| Compound | Symmetry | Case | measured | Method | Remark | Calculated electronic band gap [eV] |
|---|---|---|---|---|---|---|
| LuZrSbO6 | P312 | - | - | TASK | - | 4.6 |
| C28H12F4N4O2S2 | P-1 | at 1 GPa | - | r2SCAN+D4 | - | 0.4 |
| V2CoAuNi8 | P-4m2 | - | - | r2SCAN | doubtful | 0.0 |
| Au6AgAl2 | Fmmm | - | - | HSE06 | - | 0.0 |
| Si5C3 | P-4m2 | at 3 GPa | - | vdW-DF-C09 | - | 0.0 |
| Hf2NbSe2Te4 | P3m1 | - | - | rev-vdW-DF2 | - | 0.0 |
| Cd2HgSe2Te | Cm | - | - | WC | - | 0.0 |
| strontium metaplumbate | Imma | keeping the SrPtO3 lattice | unstrained SrPbO3 (Pnma): band gap = 1.76 eV (optical) | PBEsol | - | 0.9 |
| Hg2Mn3Se4Te | Imm2 | - | - | HSE06 | - | 0.7 |
| fcc argon | Fm-3m | - | band gap = 14.19 eV (fcc) | mTASK | - | 14.6 |
| Pb2SiTeSe3 | P21/m | - | - | AM05 | - | 1.0 |
| InGa5AsP5 | P3m1 | - | - | r2SCAN0 | - | 2.1 |
| Al2Ti2O7 | C2/c | +2.25% uniaxial deformation along [001] | - | HSE06 | - | 5.5 |
| MgZnSn2P4O16 | C2/m | +3% (001) biaxial strain | - | PBEsol | - | 2.6 |
| ScGaH4F2 | I4/mmm | - | - | r2SCAN | - | 2.2 |
| Tl2CdPbS4 | P4/nbm | - | - | HSE06 | - | 0.7 |
| Ca8Pt | Fm-3m | - | - | HSE06 | - | 0.0 |
| Ca6SnSiO2 | P4/mmm | +2.4% (110) biaxial strain | - | PBEsol | - | 0.0 |
| ordered InP0.2Sb0.8 | I-4 | at 3 GPa | - | HSE06 | - | 0.8 |
| KRhGeS4 | Imma | - | - | LC-ωPBE | - | 5.6 |
| Mg2SnCdSe4 | C2/m | -0.75% (010) biaxial strain | - | B3LYP | - | 1.2 |
| MnPt2Pd8 | C2/m | ISPIN = 1 | - | HSE06 | - | 0.0 |
| SrCu2Ga2 | P4/nmm | - | - | HSE06 | - | 0.0 |
| KNaThCl6 | Cm | - | - | HSE06 | - | 6.5 |
| Ti2Cu3Ru | Cmmm | - | - | PBEsol | - | 0.0 |
| tetrafluorogermane | C2/c | - | - | r2SCANh | - | 7.7 |
| CuClI | P1 | P1 atomic arrangement with 50% mixed pairs | - | LDA | - | 0.0 |
| ordered Ge0.4Si0.6 | Imma | - | - | PBEsol | - | 0.3 |
| BiAlO3 | R3m | - | - | Hartree-Fock | - | 11.2 |
| PuRh3 | Pm-3m | +3.6% (111) biaxial strain | unstrained PuRh3 (AuCu3 type, Pm-3m): band gap = 0 eV (metallic, no gap) | HSE06 | - | 0.0 |
| BaHfAsPO8 | Cm | - | - | B3LYP | - | 6.8 |
| CaGe4O9 | C2 | +0.5% (010) biaxial strain | - | r2SCAN-L | - | 3.4 |